orthorhombic iron cobalt boride (FeCo$_{2}$B) (space group Pnma, No. 62), Se$_{i}$
functional: r2SCAN
remark: with one B atom pushed out of its site
effective volume of one added selenium atom: 18.7 Å³

hexagonal Ru-Os compound Ru$_{3}$Os (space group P6$_{3}$/mmc, No. 194), (20$\bar{2}$1) facet
functional: r2SCAN
surface energy σ: 3.31 J/m²

orthorhombic Ba$_{2}$In$_{2}$O$_{5}$, N$_{O}$
functional: the study of a defect (r²SCAN+rVV10, against HSE06's band edges)
defect formation energy (DFE) with E$_{F}$ at the center of the band gap, under defect-favoring growth conditions: 2.51 eV

Fe3GaAl2 (space group P4/mmm), (110) surface
functional: RPBE
DFT (RPBE) adsorption energy for N*: -0.71 eV

ScPdAg2 (space group I4/mmm), (111) surface
functional: r2SCAN
surface energy σ: 1.40 J/m²

orthorhombic Er$_{4}$SiTe$_{3}$ (space group Cmmm, No. 65), (201) facet
functional: RPBE
DFT (RPBE) adsorption energy for N*: -0.84 eV

monoclinic KSi$_{2}$P$_{3}$ (space group C2/c, No. 15), Sb$_{Si}$
functional: r²SCAN, against HSE06's band edges
defect donor level below the conduction band edge: 0.27 eV
deepest defect energy level (above the VBM or below the CBM, whichever is closer): 0.27 eV

trigonal strontium magnesium phosphide (SrMg$_{5}$P$_{4}$) (space group P$\bar{3}$m1, No. 164)
functional: the study of doping limits (r²SCAN, against HSE06's band edges)
E$_{C}$ − E$_{F}$ at the n-type doping limit: -0.12 eV
Fermi-level limit for hole doping, measured upward from the top of the valence band: -0.05 eV

Rb2LiPO4 (space group Cmc21)
functional: G₀W₀@r²SCAN
calculated direct–fundamental quasiparticle gap difference (G₀W₀, electron–hole interaction neglected): 0.04 eV

monoclinic niobium vanadium oxide (NbV$_{3}$O$_{8}$) (space group Cm, No. 8)
functional: r²SCAN+U
maximum local moment m$_{max}$: 1.38 μB
magnetic polarization J: 0.00 T
energy by which FM order is favored over the best competing order: -2 meV per magnetic atom

PdSO3 (space group P21/m)
functional: r²SCAN+rVV10
enthalpy of formation: -0.98 eV per atom

tetragonal lanthanum yttrium vanadium oxide (LaY$_{7}$V$_{8}$O$_{32}$) (space group I$\bar{4}$, No. 82)
functional: r²SCANh
enthalpy of formation: -3.28 eV per atom

Ba2SrMoO6 (space group C2/m)
functional: r2SCAN
calculated energy band gap: 2.57 eV

orthorhombic indium bismuth antimonide (In$_{5}$Bi$_{2}$Sb) (space group Fmmm, No. 69), spin-unpolarized
functional: r²SCAN+rVV10
enthalpy of formation: 0.03 eV per atom

monoclinic tantalum niobium telluride (Ta$_{2}$NbTe$_{6}$) (space group C2/m, No. 12), (20$\bar{1}$) facet
functional: vdW-DF3-opt2
surface energy σ: 0.24 J/m²

tetragonal barium rhodium phosphide (BaRh$_{2}$P$_{2}$) (space group I4/mmm, No. 139)
functional: r2SCAN
enthalpy of formation: -1.10 eV per atom

CsCd(NO2)3 (space group R3)
functional: r²SCAN+rVV10
cell volume per atom: 14.3 Å3/atom
expt.: volume 14.77 Å³/atom (diffraction)

Sr6Ru3O14 (space group P3)
functional: r2SCAN
calculated energy band gap: 0.06 eV

ReFe15P64 (space group C2)
functional: r2SCAN
enthalpy of formation: -0.31 eV per atom

monoclinic bismuth gallium sulfide (Bi$_{2}$Ga$_{4}$S$_{9}$) (space group P2$_{1}$/m, No. 11)
functional: r²SCAN+rVV10
enthalpy of formation: -0.62 eV per atom

orthorhombic strontium zinc oxide (SrZn$_{2}$O$_{3}$) (space group Immm, No. 71)
functional: r2SCAN
crystal density: 5.98 g cm⁻³
E$_{compound}$ − E$_{competing}$ phases: 32 meV atom⁻¹
crystal binding energy relative to isolated atoms: 4.25 eV per atom

tetragonal CdP$_{2}$
functional: revTPSS
cell volume per atom: 23.4 Å3/atom
expt.: volume 23.04 Å³/atom (diffraction)

cubic Mn-Fe-Co compound MnFe$_{3}$Co$_{4}$ (space group Im$\bar{3}$m, No. 229), (211) facet
functional: r2SCAN
surface energy σ: 2.91 J/m²

PbTi2O5 (space group Pmmn), neutral Ti vacancy, Ti-rich
functional: r²SCAN+rVV10
formation energy E$_{f}$: 11.96 eV

monoclinic zinc titanium niobium oxide (ZnTiNb$_{2}$O$_{8}$) (space group P2, No. 3)
functional: r²SCAN+rVV10
cell volume per atom: 10.9 Å3/atom

monoclinic strontium niobium oxide (SrNb$_{2}$O$_{6}$) (space group P2$_{1}$/c, No. 14)
functional: r2SCAN
enthalpy of formation: -3.13 eV per atom

tetragonal rhenium aluminum germanide (ReAlGe) (space group I4mm, No. 107), (001) facet
functional: r2SCAN
remark: may be polar
surface energy σ: 2.06 J/m²

rhombohedral nickel silicide (Ni$_{3}$Si$_{4}$) (space group R$\bar{3}$m, No. 166), Li$_{i}$
functional: r2SCAN
remark: with one Ni atom pushed out of its site, with the framework broken
binding energy E$_{b}$ of one inserted Li atom: 0.30 eV

hexagonal cobalt silicide (Co$_{2}$Si$_{3}$) (space group P6$_{3}$/mmc, No. 194), spin-unpolarized
functional: r2SCAN
crystal density: 5.36 g cm⁻³
crystal binding energy relative to isolated atoms: 4.97 eV per atom
DOS(E$_{F}$): 0.37 per eV per atom

tetragonal W-Cu-Al compound W$_{2}$CuAl$_{5}$ (space group P4/mmm, No. 123)
functional: PBEsol
crystal density: 8.16 g cm⁻³
E$_{compound}$ − E$_{competing}$ phases: 36 meV atom⁻¹
DOS(E$_{F}$): 0.12 per eV per atom

CoTi4Se8 (space group C2/m), (20-1) surface
functional: RPBE
RPBE E$_{ad}$(CO): -1.26 eV

hexagonal Mo$_{2}$SeS$_{3}$ (space group P$\bar{6}$m2, No. 187)
functional: HSE06
calculated energy band gap: 1.23 eV
expt.: Mo2SeS3 (alloy, P63/mmc): optical gap 1.79 eV (1 layer, photoluminescence)